Calculated properties

With GGA-PBE, we obtain for SrCr2Sn3 (space group P21212) an enthalpy of formation of 0.19 eV/atom.

With rev-vdW-DF2, we obtain for tetragonal cadmium tin oxide CdSnO2 (space group No. 99) a volume per atom of 17.4 A^3/atom.

Experimentally, unstrained SnPbO3 (Fd-3m) has a band gap of 2.8 eV (powder, UV-vis diffuse reflectance). With GGA-PBEsol, we obtain for cubic perovskite SnPbO3 (space group No. 221) (+2% uniaxial strain along [001], other dimensions held) a theoretical min. direct gap of 2.172 eV.

Calculations on monoclinic SnSi2GeO8 (space group No. 5) (+2.4% uniaxial strain along [010]) with PET-OMat-S (machine-learned potential) yield a lowest q = 0 optical phonon frequency ν_opt (minus sign if imaginary) of 72.11 cm^-1.

With PET-OMat-S (machine-learned potential), we obtain for orthorhombic indium gallium aluminum antimonide In2GaAl2Sb5 (space group No. 44) a volume per atom of 32.5 A^3/atom.

Calculations on tetragonal intermetallic Mn5Cu3 (space group No. 139) with MACE-MPA-0 (machine-learned potential) (remark: not the ground state) yield a volume per atom of 12.7 A^3/atom.

With LDA, we obtain for orthorhombic MgSiN2 (space group No. 33) an enthalpy of formation of -1.50 eV/atom.

Calculations on TaNbMo2S8 (space group Pm) with rVV10 yield a volume per atom of 19.1 A^3/atom.

In experiments on ReAgO4 (I41/a), the volume is 14.18 Å³/atom (297 K, diffraction). With PBEsol+U, we obtain for scheelite-type ReAgO4 a volume per atom of 13.2 A^3/atom.

Calculations on BaCl2 (space group P-3m1) with GW (G0W0@PBE) yield a theoretical E_gap of 7.30 eV.

Calculations on monoclinic chromium manganese boride CrMnB8 (space group No. 10) with SevenNet-l3i5 (machine-learned potential) yield a bulk modulus B of 203 GPa.

Experiment gives GaN (F-43m) a band gap of 3.3 eV (zincblende, 0 K). With r²SCAN, we obtain for zinc-blende GaN (space group No. 216) a theoretical min. direct gap of 2.175 eV.

With PET-OMat-S (machine-learned potential), we obtain for rhombohedral manganese iron telluride Mn2FeTe3 (space group No. 167) (+3% biaxial strain in the (0001) plane, other dimensions held) a strain-induced change in total energy of 12.09 meV atom⁻¹ and a mean biaxial stress (tension positive) of 2.858 GPa.

Calculations on trigonal barium silver oxide BaAg2O2 (space group No. 164) with AM05 (remark: doubtful) yield a DOS near EF (about ±0.2 eV) of 0.051 states/eV per atom.

Calculations on tetragonal tin silicide SnSi9 (space group No. 119) (on the lattice of GeSi9) with GGA-PBE yield a theoretical min. direct gap of 0.181 eV.

Calculations on a two-dimensional structure of tantalum sulfide TaS2 with SevenNet-l3i5 (machine-learned potential) yield a mean in-plane stiffness (2D Young's modulus) of 62.81 N/m.

Calculations on monoclinic intermetallic Pt3Hg3Sn2 (space group No. 6) with PET-OMat-S (machine-learned potential) yield a shear modulus (VRH average) of 16.62 GPa and a polycrystalline Young's modulus (Hill) of 46.54 GPa.

With GFN1-xTB (tight binding), we obtain for orthorhombic tungsten molybdenum sulfide W3MoS8 (space group No. 25) (-0.8% biaxial strain in the (010) plane) (remark: doubtful) an average electron effective mass of 1.28 mₑ.

With MACE-MPA-0 (machine-learned potential), we obtain for monoclinic Ti8Si5Ge3 (space group No. 6) a lowest q = 0 optical phonon frequency ν_opt (minus sign if imaginary) of 83.19 cm^-1.

Calculations on monoclinic sodium lithium manganese oxide NaLiMn2O4 (space group No. 3) with GGA-PBE yield an average electron effective mass of 1.61 mₑ.

Experiment gives unstrained Na4SnO4 (P-1) a volume of 15.05 Å³/atom (293 K, diffraction). With PET-MAD-S 1.6+D3(BJ) (machine-learned potential), we obtain for Na4SnO4 (space group P-1) (+1% uniaxial strain along [001]) a volume per atom of 14.6 A^3/atom.

Calculations on cubic potassium lanthanum hafnium oxide KLaHf2O6 (space group No. 225) with r²SCAN yield an enthalpy of formation of -3.45 eV/atom.

As measured, unstrained Ga3PO7 (R3m) has a volume of 11.06 Å³/atom (293 K, diffraction). With GGA-PBE, we obtain for Ga3PO7 (space group R3m) (+1% biaxial strain in the (0001) plane) a volume per atom of 11.7 A^3/atom.

With r2SCAN+rVV10, we obtain for SnSiO4 (space group P21212) (remark: doubtful: it includes the strain energy of another functional's geometry) an enthalpy of formation of -2.32 eV/atom.